Simulation summary

Within DFT (r2SCAN), Th3P4-type La3Se4 is found to have a volume of 26.9 Å³/atom. As measured, it has a volume of 26.45 Å³/atom (diffraction).
ThNi3B (Imma) was studied in r²SCAN+rVV10, where its volume equals 13.8 Å³/atom.
Zr5Pb3 (P63/mcm) was studied in DFT (r2SCAN), where its volume equals 23.6 Å³/atom. As measured, it has a volume of 23.04 Å³/atom (diffraction).
Ti4N3 (R-3m) was studied in DFT (r2SCAN), where its volume equals 10.7 Å³/atom.